According to MACE-MPA-0 (machine-learned potential), TaZrSiN (R3m) has a lowest optical phonon at the zone centre (negative if imaginary) of 94.62 cm⁻¹.
At the PBE+SOC level, cubic tin telluride (ε_biax = +2% in the (110) plane) shows a volume of 34.3 Å³ per atom. Measurements on unstrained SnTe (Fm-3m) find a volume of 31.11 Å³/atom (diffraction).
According to DFT-PBEsol, ordered NaTa0.5Nb0.5O3 (Fm-3m) (ε_[110] = +1%, uniaxial) (remark: doubtful) has a hole mass (harmonic mean over directions) of 1.607 m_e.
At the DFT-PBEsol level, Sn2Al5 (I4/mmm) shows a volume of 19.5 Å³ per atom.
At the DFT-PBEsol level, Sc2InAlO6 (R3) shows a formation energy of -2.98 eV per atom.
According to WC, KAs2 (Fd-3m) (remark: doubtful) has a density of states within about 0.2 eV of the Fermi level of 0.770 states/eV per atom.
At the PBE+D3 level, T′-lanthanum cuprate (ε_[100] = +1.5%, uniaxial) shows a volume of 14.6 Å³ per atom. In the lab, unstrained La2CuO4 (Cmce) shows a volume of 13.58 Å³/atom (diffraction).
At the MACE-MPA-0 (machine-learned potential) level, CeRh2P2 (P4/nmm) shows a volume of 16.5 Å³ per atom.
According to PET-OMat-S (machine-learned potential), ordered Ga0.5Al0.5Bi (P3m1) has a bulk modulus of 36 GPa.
According to PBE+D3(BJ), BiSb3Se4Te2 (Pm) (ε_biax = +0.8% in the (001) plane) has a lattice constant a of 7.237 Å, a lattice constant b of 4.168 Å, a lattice constant c of 9.787 Å, a density of 6.646 g/cm³, a mean distance to the nearest neighbour of 2.860 Å and a shortest distance from Bi to its first shell of neighbours of 2.907 Å.
According to DFT (LDA), VCoS4 (Cmmm) has a volume of 15.3 Å³ per atom.
At the PET-MAD-S 1.6 (machine-learned potential) level, Mo3NbN4 (C2/m) (ε_biax = +1% in the (010) plane) shows an energy relative to the unstrained cell of 3.534 meV/atom and a mean in-plane stress, positive in tension of 5.496 GPa.
At the DFT-PBE level, Ni3Mn3Nb6C2 (Imm2) shows a magnetic moment of 0.03 μB per atom.
According to rVV10, FeVP2S6 (C2) (P = 3 GPa) has a longest distance from Fe to its first shell of neighbours of 2.650 Å and a change in volume of -6.697 %.
At the DFT-PBEsol level, ordered FeSn0.5Si0.5 (P-6m2) (lattice parameters set to Fe2SnGe values) shows a density of states within about 0.4 eV of the Fermi level of 0.815 states/eV per atom, a spin polarisation near the Fermi level of -47.85 % and a largest spin moment on one atom of 1.531 μB.
At the PBE+D3 level, ordered In0.2Ga0.8P (I-4m2) shows a volume of 21.7 Å³ per atom.